Simulation summary

When orthorhombic Cu₃W₁₃ [Amm2] is calculated with HSE, the calculated energy band gap is 0.0 eV.

We ran PET-OMat-S (machine-learned potential) on monoclinic CoCu₇ [P2/m] and found that its bulk modulus K is 149 GPa.

When MnGaGe [P4/nmm] (+2.4% biaxial strain in the (001) plane) is calculated with LDA+SOC, the density of states within about 0.2 eV of the Fermi energy is 0.813 states/eV per atom, the largest atomic spin magnetic moment is 1.540 μ_B and the highest atom-resolved orbital moment mL in absolute value is 0.024 μ_B. Experiment gives unstrained MnGaGe (Cu2Sb type, P4/nmm) an ordered moment of 1.66 μB (for Mn, M(I) site).

We ran r²SCAN on rhombohedral SrPdH₆ [R3̄m] and found that its direction-averaged hole mass mh (harmonic mean) is 0.436 m0 and its median energy of optical excitations is 5.290 eV.

We ran rev-vdW-DF2 on C6Br3F3 [C2/c] and found that its average electron effective mass is 0.68 m0.

We ran r²SCAN on rhombohedral NiFe [R3̄m] and found that its atomic volume is 11 A^3/atom. In the lab, NiFe (P4/mmm) shows a volume of 11.49 Å³/atom (diffraction).

When orthorhombic Zn₂Pb₂SSe₂Te [Amm2] is calculated with B1WC, the calculated minimum direct energy gap is 1.779 eV and the median energy of optical excitations is 4.482 eV.

We ran GLLB-SC on rhombohedral Ge₃Si₃N₈ [R3] (uniaxially strained by +1.5% along [0001]) and found that its calculated minimum direct energy gap is 4.905 eV.

We ran rVV10 on SnS2 [P21/c] (remark: without LO-TO splitting) and found that its highest-frequency Γ mode without LO–TO splitting is 361 1/cm. When SnS2 (P-3m1) is measured, the highest zone-centre phonon is 339 cm⁻¹ (single crystal, room-temperature far-infrared reflectivity).

We ran GGA-PBEsol on wurtzite zinc telluride and found that its average electron effective mass is 0.09 m0. Experiment gives ZnTe (F-43m) an electron mass of 0.13 m_e.

When LuPd3Au [P-1] is calculated with GGA-PBEsol, the atomic volume is 17 A^3/atom.

When tetragonal Na₂Mg₂AsP [P4̄m2] is calculated with PET-OMAD-S (machine-learned potential), the ΔHf is -0.5 eV atom⁻¹.

When tetragonal La₂CrCu₃P₄ [P4̄m2] (fixed La₂CrIr₃P₄ cell) is calculated with r²SCAN (remark: doubtful), the density of states within about 0.2 eV of the Fermi energy is 0.233 states/eV per atom.

When trigonal Cd₃Hg₃Se₅Te [P3m1] is calculated with SG4, the bulk modulus K is 49 GPa.

We ran BLYP on trigonal Co₂AlSn₂ [P3̄m1] and found that its density of states within about 0.2 eV of the Fermi energy is 0.487 states/eV per atom.

We ran GGA-PBEsol on rhombohedral Mg₇S₃Te₄ [R3m] and found that its direction-averaged hole mass mh (harmonic mean) is 0.504 m0.